DFT results

Task: estimate the revTPSS result for rhombohedral SnBiSbSe4 (#160) (+1% uniaxial deformation along [0001]).
Answer: density of states N(E) averaged over approximately EF ± 0.2 eV 0.411 states/eV per atom

Task: estimate the rev-vdW-DF2 result for trigonal SnReSe4 (#164) (under 2 GPa).
Answer: density of states N(E) averaged over approximately EF ± 0.2 eV 0.459 states/eV per atom, spin polarization near the Fermi level 52.43 % and largest on-site spin moment 0.863 μ_B

Q: What does PBEsol give for cubic TaRu3 (#221) (+1.5% uniaxial deformation along [110])?
A: The density of states N(E) averaged over approximately EF ± 0.2 eV is 1.111 states/eV per atom and the average Fermi velocity is 4.807 10⁵ m/s.

Q: What does LDA give for rhombohedral ZrSi3C2Ge2 (#160)?
A: The density of states N(E) averaged over approximately EF ± 0.2 eV is 0.377 states/eV per atom.

Q: What does MS2 give for orthorhombic TaRuIrCo (#47) (-0.8% uniaxial deformation along [100])?
A: The density of states N(E) averaged over approximately EF ± 0.2 eV is 0.744 states/eV per atom and the average Fermi velocity is 4.003 10⁵ m/s.

Task: estimate the PBEsol result for tetragonal IrCu2 (#139) ((110) in-plane biaxial strain of -1.5%).
Answer: density of states N(E) averaged over approximately EF ± 0.2 eV 0.901 states/eV per atom, average Fermi velocity 3.738 10⁵ m/s and energy relative to the unstrained structure 5.551 meV per atom

Task: estimate the PBE+SOC result for ε-tantalum nitride (#189).
Answer: density of states N(E) averaged over approximately EF ± 0.2 eV 0.103 states/eV per atom

Q: What does PBEsol give for trigonal GaB3As2Sb2 (#156) (under 12 GPa)?
A: The density of states N(E) averaged over approximately EF ± 0.2 eV is 0.089 states/eV per atom.

Q: What does PBE give for PtNi3Si4 (Amm2)?
A: The density of states N(E) averaged over approximately EF ± 0.2 eV is 0.269 states/eV per atom.

Task: estimate the LDA result for tetragonal SnCdS2 (#99) (under 1 GPa) (remark: doubtful).
Answer: density of states N(E) averaged over approximately EF ± 0.2 eV 0.258 states/eV per atom

Q: What does PBEsol give for orthorhombic Cu2InAl3 (#42) (applied [001]–[010] shear of +0.75%)?
A: The density of states N(E) averaged over approximately EF ± 0.2 eV is 0.349 states/eV per atom, the energy relative to the unstrained structure is 0.154 meV per atom and the shear stress σs is 0.391 GPa.

Task: estimate the PBE+D3(BJ) result for 3R-niobium disulfide (#160).
Answer: density of states N(E) averaged over approximately EF ± 0.2 eV 0.859 states/eV per atom and average Fermi velocity 2.490 10⁵ m/s

Task: estimate the PBE result for trigonal LiAgGa2Si2 (#164).
Answer: density of states N(E) averaged over approximately EF ± 0.2 eV 0.228 states/eV per atom

Q: What does LDA give for rhombohedral InAl2BSb4 (#160) (remark: doubtful)?
A: The density of states N(E) averaged over approximately EF ± 0.2 eV is 0.068 states/eV per atom.

Task: estimate the PBEsol result for orthorhombic PbCdSSe (#25).
Answer: density of states N(E) averaged over approximately EF ± 0.2 eV 0.051 states/eV per atom

Task: estimate the PBE result for trigonal AuCuSb2 (#164).
Answer: density of states N(E) averaged over approximately EF ± 0.2 eV 0.438 states/eV per atom and average Fermi velocity 7.973 10⁵ m/s

Experimentally, Sn (Fd-3m) has a C11 of 69 GPa (cubic, single crystal), a C12 of 33 GPa (inelastic neutron scattering data) and a C44 of 36.2 GPa (gray tin). Experimentally, Sn (I41/amd) has a shear modulus of 19 GPa (single crystal). Experimentally, Sn (tetragonal, I41/amd) has a Young's modulus of 49.9 GPa.
Q: What does WC give for alpha-tin (#227)?
A: The density of states N(E) averaged over approximately EF ± 0.2 eV is 0.064 states/eV per atom, the Hill shear modulus is 21.72 GPa, the isotropic Young's modulus in the Voigt–Reuss–Hill (VRH) scheme is 55.71 GPa, the elastic constant C11 is 63.33 GPa, the elastic constant C12 is 32.41 GPa and the elastic constant C44 is 27.28 GPa.

Q: What does PBEsol give for rhombohedral Ti4CrFe2Co (#160)?
A: The density of states N(E) averaged over approximately EF ± 0.2 eV is 0.638 states/eV per atom.

Task: estimate the PBEsol result for WC-type molybdenum phosphide.
Answer: density of states N(E) averaged over approximately EF ± 0.2 eV 0.406 states/eV per atom and average Fermi velocity 6.020 10⁵ m/s

Task: estimate the PBEsol+D3(BJ) result for cubic GeSn7 (#215).
Answer: density of states N(E) averaged over approximately EF ± 0.2 eV 0.078 states/eV per atom

Task: estimate the MS2 result for orthorhombic CoNiGeSi (#31).
Answer: density of states N(E) averaged over approximately EF ± 0.2 eV 0.309 states/eV per atom

Q: What does PBEsol give for Sr2Hg4TlIn (R-3m) (-3.6% uniaxial strain along [0001])?
A: The density of states N(E) averaged over approximately EF ± 0.2 eV is 0.447 states/eV per atom, the energy relative to the unstrained structure is 4.956 meV per atom and the uniaxial stress (tension positive) is -2.010 GPa.

Task: estimate the PBEsol result for rhombohedral Fe2AsBr (#166) (in the Fe2PBr lattice) (remark: doubtful).
Answer: density of states N(E) averaged over approximately EF ± 0.2 eV 0.749 states/eV per atom and spin polarization near the Fermi level -50.89 %

Q: What does LDA give for rhombohedral AgAsSe2 (#166) (remark: doubtful)?
A: The density of states N(E) averaged over approximately EF ± 0.2 eV is 0.147 states/eV per atom.